Calculated properties

Be2CuIr (P4/mmm) by r2SCAN => volume per atom 10 A^3/atom
NbTe (Pmmn), spin-unpolarized by r2SCAN+rVV10 => volume per atom 21 A^3/atom
ThRuBi (F-43m) by PBEsol => volume per atom 25 A^3/atom
Al10Fe2Y (Cmcm) by PBEsol => volume per atom 15 A^3/atom
PbPdC4N4 (P2/c) by r2SCAN+rVV10 => volume per atom 18 A^3/atom
HfNiBi (F-43m) by LDA => volume per atom 19 A^3/atom
CdBa2Se3 (Pnma) by r2SCAN => volume per atom 32 A^3/atom; vs lab value: volume = 30.79 Å³/atom (diffraction)
AlAuTi (P6_3/mmc) by r2SCAN => volume per atom 16 A^3/atom